Calculated properties

When LaPtAl$_3$ (I4mm, No. 107) is calculated with TPSS, the DOS near E$_F$ (about ±0.2 eV) is 0.506 states/eV per atom.

We ran HSE06 on Ti$_2$WCu$_6$ (P6/mmm, No. 191) and found that its calculated band-gap energy is 0.00 eV.

We ran OFR2 on ZrHfS3Te (P3m1) and found that its DOS near E$_F$ (about ±0.2 eV) is 0.238 states/eV per atom.

We ran BEEF-vdW on HfInSeS (R3m, No. 160) and found that its calculated band-gap energy is 0.00 eV.

We ran optPBE-vdW on Sc2B (P-3m1) and found that its calculated band-gap energy is 0.00 eV.

We ran r2SCAN+rVV10 on KRbLaYS$_4$ (P2/m, No. 10) (remark: doubtful) and found that its electron effective mass is 0.60 m0.

Experimentally, TeBiBr (P3m1) has a thermal conductivity of 1.3 W/(m K) (295 K, less the electrons' part, experimental lattice part). When TeBiBr (P3m1) is calculated with r2SCAN+D3(BJ), the frequency of the lowest Γ-point optical mode (negative values denote imaginary frequencies) is 71.05 cm⁻¹, the isotropic average of the lattice thermal conductivity tensor at room temperature is 2.273 W/mK, the lattice thermal conductivity perpendicular to the c axis at room temperature is 3.034 W/mK, the c-axis lattice thermal conductivity at room temperature is 0.751 W/mK and the κ$_l$,avg (300 K, no isotope scattering) is 2.287 W/mK.

When K$_2$HfH$_6$ (P$\bar{6}$2m, No. 189) (+1.5% (0001) biaxial strain) is calculated with N12-SX, the calculated band-gap energy is 5.01 eV.

We ran SevenNet-0 (machine-learned potential) on LaRhH6 (R-3m) and found that its shear modulus (VRH average) is 19.88 GPa, its Young's modulus E in the Hill approximation is 53.70 GPa, its second-order elastic constant C$_{11}$ is 93.97 GPa, its second-order elastic constant C$_{12}$ is 53.92 GPa, its second-order elastic constant C$_{13}$ is 40.08 GPa and its second-order elastic constant C$_{33}$ is 85.22 GPa.

When NiHf (P2$_1$/m, No. 11) is calculated with AM05, the DOS near E$_F$ (about ±0.2 eV) is 0.635 states/eV per atom and the average Fermi velocity is 3.086 10⁵ m/s.

When NaLi$_2$Fe$_3$O$_6$ (C2/m, No. 12) is calculated with HSE06, the calculated band-gap energy is 2.66 eV.

We ran PET-OMat-S (machine-learned potential) on KNa3Cu2As2 (Pm) and found that its bulk modulus is 27 GPa.

We ran HSE12s on Lu$_3$S$_4$ (C2/m, No. 12) and found that its mean atomic volume is 22.8 Å³ per atom.

When BaEu$_4$Na (P4/mmm, No. 123) is calculated with PBEsol, the mean atomic volume is 41.0 Å³ per atom.

We ran HSE06 on Mg4SeTe3 (R3m) (-1.6% biaxial strain in the (0001) plane) and found that its calculated smallest direct gap is 2.776 eV.

When Gd$_3$AlC (Pm$\bar{3}$m, No. 221) (-2.4% (001) biaxial strain) is calculated with r2SCAN, the calculated band-gap energy is 0.00 eV.

When RbKNaSb (P6$_3$mc, No. 186) is calculated with BLYP, the electron effective mass is 0.11 m0.

When Zr$_2$AlC (P6$_3$/mmc, No. 194) (using the Nb$_2$AlC cell parameters) is calculated with TM, the DOS near E$_F$ (about ±0.2 eV) is 0.581 states/eV per atom.

We ran MACE-MPA-0 (machine-learned potential) on SrNiPtZn2 (Cmcm) and found that its shear modulus (VRH average) is 26.67 GPa, its Young's modulus E in the Hill approximation is 71.76 GPa, its Poisson's ratio (Voigt–Reuss–Hill average) is 0.345, its longitudinal acoustic velocity (polycrystalline average) is 3.715 km s⁻¹, its polycrystalline transverse sound velocity is 1.806 km s⁻¹ and its Debye temperature Θ$_D$ from the average sound velocity is 225.7 K.

We ran SevenNet-0 (machine-learned potential) on Mg$_3$TiIr$_4$ (P4/mmm, No. 123) (remark: without LO-TO splitting) and found that its highest-frequency Γ mode without LO–TO splitting is 337 cm⁻¹.

We ran PBEsol on InGaNAs (Pm, No. 6) and found that its DOS near E$_F$ (about ±0.2 eV) is 0.185 states/eV per atom.

Experimentally, BF2 (P21/c) has a volume of 14.07 Å³/atom (diffraction). When BF2 (P21/c) is calculated with rVV10 (remark: doubtful: two programs disagree under rVV10), the mean atomic volume is 13.0 Å³ per atom.

We ran MS-PBEl on V$_6$CN$_2$ (P$\bar{3}$1m, No. 162) and found that its DOS near E$_F$ (about ±0.2 eV) is 0.490 states/eV per atom.

We ran B1WC on Ca$_2$ZnO$_3$ (Cc, No. 9) and found that its calculated band-gap energy is 3.90 eV.